Calculations on B3 N2 P1 (Cm) with DFT-PBE yield a calculated minimum direct energy gap of 1.660 eV. Calculations on Ga2 Ge1 O7 Si1 (Cm) with DFT-PBE yield an average nearest-neighbor distance at the 6-coordinate Ga site of 2.125 angstrom. Calculations on Ge2 Pd1 Pt5 Si1 (Amm2) with rev-vdW-DF2 yield a formation energy of -0.42 eV atom⁻¹. Calculations on rock-salt SnSe (Fm-3m) with SevenNet-l3i5 (machine-learned potential) yield a longitudinal acoustic velocity (polycrystalline average) of 3.600 km/s, an isotropic aggregate VS of 1.903 km/s and an elastic Debye temperature θD of 209.0 K. As measured, SnSe (Pnma) has a transverse speed of sound of 1250 m/s, or 1.25 km/s (ultrasonic pulse echo) and a Debye temperature of 142 K (300 K, from elastic constants, from measured mean sound velocity, ultrasonic pulse-echo). As measured, SnSe (α, Pnma) has a longitudinal speed of sound of 2717 m/s, or 2.717 km/s. Calculations on Sr2HfTiO6 (P4/mmm) (+0.5% uniaxial strain along [100]) with PBE+U (remark: doubtful) yield a directional harmonic mean hole mass ⟨1/mh*⟩⁻¹ of 1.237 m₀. Calculations on Fe2 Ge2 O7 Rb2 (Cm) with PBE+U yield a maximum local spin moment of 3.760 Bohr magnetons. Calculations on Fe4 Ni3 Pt1 (P4/mmm) (+4.5% [001]/[110] shear strain) with DFT-PBEsol yield an average nearest-neighbour interatomic distance of 2.462 angstrom, a minimum distance from Ni to its nearest neighbors of 2.440 angstrom and a longest Ni–neighbour distance in the first coordination sphere of 2.631 angstrom. Calculations on Cr1 N2 W1 (Pmm2) (-2% [010] uniaxial strain) with DFT-PBEsol yield an average DOS within approximately ±0.2 eV of the Fermi level of 0.603 states/eV per atom, a ⟨vF⟩ of 3.422 10⁵ m/s, an E_strained − E_unstrained of 7.739 meV per atom and a uniaxial stress (tension positive) of -13.79 GPa. With PBE+D3, we obtain for ordered In₀.₅Ga₀.₅P (Cm) (at 0.5 gigapascals) a cell volume per atom of 23.3 Å^3/atom. With DFT-PBE, we obtain for Co1 Fe3 Mn1 Pt3 (P4̄m2) a theoretical density of 13.19 g/cm³, an average nearest-neighbour interatomic distance of 2.624 angstrom, a cell length a of 3.750 angstrom, a length of lattice vector c of 7.763 angstrom and an average nearest-neighbor distance at the 12-coordinate Fe site of 2.666 angstrom. Calculations on AgCrHfS4 (P2/m) (+0.8% uniaxial strain along [100]) with DFT-PBEsol yield a magnetization M of 0.43 μ_B/atom. Calculations on Ga1 N1 (P6₃/mmc) with HSE06@PBE yield a calculated minimum direct energy gap of 2.713 eV. Experimentally, Ga1 N1 (2H, P63mc) has a band gap of 3.39 eV (300 K). Calculations on Cl4 Hf1 (P2/c) (+6.75% [010]/[001] shear strain) with DFT (LDA) yield an E_strained − E_unstrained of 4.875 meV per atom and a shear stress σs of 0.955 GPa. Calculations on Co1 Fe1 (Cmmm) (+4.5% [100] uniaxial strain) with WC yield a magnetization M of 2.16 μ_B/atom. In the lab, unstrained Co1 Fe1 (Pm-3m) shows a saturation moment per atom of 2.4 μB (nearly complete atomic order). Calculations on Cd1 Ge1 Ni2 O5 (P4/nmm) with PBE+U yield a cell length a of 6.663 angstrom and a length of lattice vector c of 4.905 angstrom. Calculations on C2 Mo1 V1 (P6₃mc) (at 6 gigapascals) with DFT-PBE yield a theoretical density of 6.553 g/cm³, an average nearest-neighbour interatomic distance of 2.018 angstrom and an average nearest-neighbor distance at the 4-coordinate V site of 2.020 angstrom. Calculations on Ge1 Hf1 O6 Sr2 (Fm3̄m) with MACE-MPA-0 (machine-learned potential) yield a bulk modulus B of 165 GPa. Calculations on Ba1 Co1 F4 (Cmc2₁) ((001) in-plane biaxial strain of +0.5%) with DFT (r2SCAN) yield a maximum local spin moment of 2.767 Bohr magnetons, an E_strained − E_unstrained of 0.088 meV per atom and a direction-averaged in-plane stress σip (positive for tension) of 0.462 GPa. Measurements on unstrained Ba1 Co1 F4 (Cmc21) find an ordered moment of 3.4 μB (for Co, 4.7 K). Calculations on Mg1 Pb2 S1 Se2 (Immm) ((010) in-plane biaxial strain of +1%) with DFT-PBEsol yield an E_strained − E_unstrained of 2.292 meV per atom and a direction-averaged in-plane stress σip (positive for tension) of 1.474 GPa. Calculations on WC-type ZrS (P-6m2) with DFT-PBEsol yield a cell volume per atom of 17.3 Å^3/atom. Experiment gives ZrS (P4/nmm) a volume of 19.88 Å³/atom (diffraction). Calculations on Bi2 Pb1 Si1 (R3m) (using the PbGeBi₂ cell parameters) with DFT (LDA) yield an average DOS within approximately ±0.2 eV of the Fermi level of 0.594 states/eV per atom and a ⟨vF⟩ of 8.180 10⁵ m/s. With DFT-PBE, we obtain for Sr2Ti2O3Se3 (Cmmm) (at 4.5 GPa) a cell volume per atom of 17.9 Å^3/atom. Calculations on Ba1 O6 Pb1 Ru2 (P4/nbm) with DFT-PBE yield a cell volume per atom of 13.0 Å^3/atom. Calculations on a freestanding sheet of Ge1 S2 Sb2 Te2 (-1.6% equibiaxial in-plane strain) with DFT (LDA) (remark: doubtful) yield a CBM depth below vacuum of 5.63 eV. Calculations on Be2 C1 (Fm3̄m) with DFT-PBE yield a cell volume per atom of 6.8 Å^3/atom. Experiment gives it a volume of 6.77 Å³/atom (diffraction). Calculations on a sheet of Sb2Se2Te with hybrid DFT (HSE06) (remark: doubtful) yield a CBM depth below vacuum of 4.26 eV. With DFT (r2SCAN), we obtain for a freestanding sheet of Bi1 Sb1 Sn1 Te4 (remark: without LO-TO splitting) a top zone-centre optical mode of 164 cm⁻¹. Calculations on a sheet of MoSe2 with DFT-PBEsol (remark: without LO-TO splitting) yield a top zone-centre optical mode of 355 cm⁻¹. Calculations on Cr4AlS8 (F-43m) with DFT-PBEsol yield a cell volume per atom of 15.4 Å^3/atom. Calculations on Ni3Si (Pm-3m) (+2.4% biaxial strain in the (111) plane) with DFT-PBE yield a lowest optical phonon frequency at Γ (imaginary shown as negative) of 165.9 cm⁻¹. Calculations on Fe1 W1 (Cmmm) (-2% [001] uniaxial strain) with EAM (force field) yield a cell volume per atom of 13.7 Å^3/atom. With DFT (r2SCAN), we obtain for La3LuO6 (P3m1) (remark: doubtful: it includes the strain energy of another functional's geometry) a formation energy of -3.77 eV atom⁻¹.